Simulation summary

compound; symmetry; case; theory; remark; result; experiment
TiTa; No. 65; -; DFT-PBEsol; -; "density of states within about 0.2 eV of the Fermi level 1.706 states/eV per atom; mean Fermi velocity 3.681 10⁵ m/s"; -
LuAuSn; -; (110)-cut slab, thickness of about 7 Å, with substitution of the outermost Au by Hg; DFT (r2SCAN); -; density of states within about 0.2 eV of the Fermi level 0.503 states/eV per atom; -
MoPt2-type VNi₂(001) surface; -; 3.8 Å thick layer; PW91; -; density of states within about 0.2 eV of the Fermi level 1.973 states/eV per atom; -
PbSn₄(100) surface; No. 119; 7.0 Å thick layer; DFT-PBEsol; -; density of states within about 0.2 eV of the Fermi level 0.406 states/eV per atom; -
ThRhGa; No. 189; -; DFT (r2SCAN); -; density of states within about 0.2 eV of the Fermi level 0.599 states/eV per atom; -
body-centered cubic Mo(110) surface; -; 15.7 Å thick layer; optB86b-vdW; -; density of states within about 0.2 eV of the Fermi level 0.800 states/eV per atom; -
Nb₂WMo(010) surface; No. 35; 6.9 Å thick layer; DFT-PBE; -; density of states within about 0.2 eV of the Fermi level 1.109 states/eV per atom; -
θ-Al₂Cu; -; -; rVV10; -; density of states within about 0.2 eV of the Fermi level 0.340 states/eV per atom; -
Al(001) surface; No. 225; 8.1 Å thick layer; DFT-PBE; -; density of states within about 0.2 eV of the Fermi level 0.436 states/eV per atom; -
LaSbTe(100) surface; No. 129; 6.6 Å thick layer; DFT (LDA); doubtful; density of states within about 0.2 eV of the Fermi level 0.846 states/eV per atom; -
hcp Zn(0001) surface; No. 194; 21.6 Å thick layer; DFT-PBEsol; -; density of states within about 0.2 eV of the Fermi level 0.181 states/eV per atom; -
FeNi₄; No. 12; -; DFT-PBE; -; "density of states within about 0.2 eV of the Fermi level 1.262 states/eV per atom; spin polarisation near the Fermi level -73.67 %; largest spin moment on one atom 2.704 μB"; -
RhCo(101̄1) surface; No. 166; 6.7 Å thick layer; DFT-PBE; -; "density of states within about 0.2 eV of the Fermi level 1.498 states/eV per atom; spin polarisation near the Fermi level -18.91 %; largest spin moment on one atom 1.800 μB"; -
Fe; -; (110)-cut slab, thickness of about 8 Å, with substitution of the outermost Fe by Ru; DFT (LDA); -; "density of states within about 0.2 eV of the Fermi level 1.387 states/eV per atom; spin polarisation near the Fermi level 1.05 %; largest spin moment on one atom 2.385 μB"; -
WMoSi₄(010) surface; No. 65; 7.9 Å thick layer; AM05; -; density of states within about 0.2 eV of the Fermi level 0.503 states/eV per atom; -
HfSnS₂Se₂; No. 10; -; DFT (LDA); doubtful; density of states within about 0.2 eV of the Fermi level 0.176 states/eV per atom; -
Ni3Sb4; C2/m; (001) surface, 5.2 Å film; DFT-PBEsol; -; density of states within about 0.2 eV of the Fermi level 0.446 states/eV per atom; -
HfZrCN(112̄0) surface; No. 160; 6.5 Å thick layer; DFT-PBE; doubtful; density of states within about 0.2 eV of the Fermi level 0.468 states/eV per atom; -
MnCuCdAl; P4mm; (110) surface, 4.0 Å film; DFT (LDA); -; "density of states within about 0.2 eV of the Fermi level 0.793 states/eV per atom; spin polarisation near the Fermi level -27.87 %; largest spin moment on one atom 3.723 μB"; -
Pd; Fm-3m; (111) surface, 4.5 Å film; DFT (r2SCAN); -; density of states within about 0.2 eV of the Fermi level 2.175 states/eV per atom; -
MoNiSi; No. 216; -; DFT-PBEsol; -; "density of states within about 0.2 eV of the Fermi level 1.122 states/eV per atom; mean Fermi velocity 2.070 10⁵ m/s; spin polarisation near the Fermi level 18.13 %; largest spin moment on one atom 0.898 μB"; -
ScNbGa₂(110) surface; No. 123; 6.1 Å thick layer; PW91; -; density of states within about 0.2 eV of the Fermi level 0.881 states/eV per atom; -
Nb₂AlC MAX phase(101̄0) surface; No. 194; 13.4 Å thick layer; DFT (r2SCAN); -; density of states within about 0.2 eV of the Fermi level 0.506 states/eV per atom; -
ReTe₂(001) surface; No. 205; 6.5 Å thick layer; optB88-vdW; -; density of states within about 0.2 eV of the Fermi level 0.596 states/eV per atom; -
AgAl(112̄0) surface; No. 187; 8.8 Å thick layer; DFT-PBE; -; density of states within about 0.2 eV of the Fermi level 0.418 states/eV per atom; -
MoPt₂; -; (001)-cut slab, thickness of about 12 Å, with substitution of the outermost Pt by Ni; optB88-vdW; -; density of states within about 0.2 eV of the Fermi level 1.033 states/eV per atom; -
TaNbC₂(112̄0) surface; No. 187; 7.8 Å thick layer; DFT-PBE; -; density of states within about 0.2 eV of the Fermi level 0.665 states/eV per atom; -
fluorite-type CoSi₂; No. 225; -; DFT-PBE; -; "density of states within about 0.2 eV of the Fermi level 0.339 states/eV per atom; mean Fermi velocity 7.540 10⁵ m/s"; -
Mn₃Pt(0001) surface; No. 194; 4.0 Å thick layer; DFT-PBEsol; doubtful; density of states within about 0.2 eV of the Fermi level 1.327 states/eV per atom; -
L12 Fe₃Ge; -; -; DFT-PBE; -; "density of states within about 0.2 eV of the Fermi level 0.706 states/eV per atom; mean Fermi velocity 2.522 10⁵ m/s; spin polarisation near the Fermi level -61.23 %; largest spin moment on one atom 2.148 μB"; ordered moment 2.2 μB (for Fe, by magnetisation measurements)
Ni₂MnGa(100) surface; No. 139; 5.7 Å thick layer; DFT-PBE; -; "density of states within about 0.2 eV of the Fermi level 0.670 states/eV per atom; spin polarisation near the Fermi level -32.00 %; largest spin moment on one atom 3.797 μB"; -
Ru₂IrNi₂Al₅; No. 99; -; DFT (LDA); -; density of states within about 0.2 eV of the Fermi level 0.453 states/eV per atom; -